Computed values

V2CrRh5 in Amm2, Amm2 order with 100% unlike pairs by r²SCAN+rVV10 (remark: not the ground state) => net magnetization 0.32 μ_B/atom
Co4GeSi in P4/mmm, on the lattice of Pt4GeSi by r2SCAN (remark: doubtful) => net magnetization 0.92 μ_B/atom
hexagonal Mn2Ge in P63/mmc, ferromagnetically ordered by HSE12s => net magnetization 2.34 μ_B/atom
Fe7InCN in P42/mmc by HISS (remark: doubtful: the cells may be in different spin or electronic states, so their differences needn't come from the stated change) => net magnetization 1.85 μ_B/atom
CdNiO2 in Pmmm by PBEsol+SOC => net magnetization 0.00 μ_B/atom
orthorhombic Pt2Pd3Ni3 in Pmmm by LDA => net magnetization 0.42 μ_B/atom
D019 Fe3Ge, up-down-up-down spin configuration by r2SCAN => net magnetization 0.00 μ_B/atom [experiment: Fe3Ge (hexagonal, P63/mmc): saturation moment per atom 1.5 μB]
orthorhombic Fe4PtNi in Cmmm, biaxially strained by +0.8% in the (001) plane by r2SCAN => net magnetization 2.05 μ_B/atom
orthorhombic Co4CuRhAl2 in Cmmm by rMS-RPBEl => net magnetization 0.78 μ_B/atom
tetragonal TiFe2In in P4/mmm, up-up-down-down spin configuration by LDA => net magnetization 0.00 μ_B/atom
tetragonal VPd6In in P4/mmm, under 5 GPa by PBEsol => net magnetization 0.01 μ_B/atom
tetragonal GdCoIn5 in P4/mmm by LDA+U => net magnetization 1.01 μ_B/atom
tetragonal CrPd4Au3 in I4/mmm by TM => net magnetization 0.43 μ_B/atom
tetragonal CrGeAl2 in I4/mmm, under 5 GPa by r2SCAN => net magnetization 0.00 μ_B/atom
trigonal Cd2EuSb2 in P-3m1 by r2SCAN => net magnetization 1.39 μ_B/atom [experiment: saturation moment per atom 1.39 μB (trigonal layered, CaAl2Si2 type, single crystal, 1.8 K, SQUID magnetization)]
ZrMnZn3Hg in R3m, +2.4% uniaxial strain along [0001] by r2SCAN => net magnetization 0.35 μ_B/atom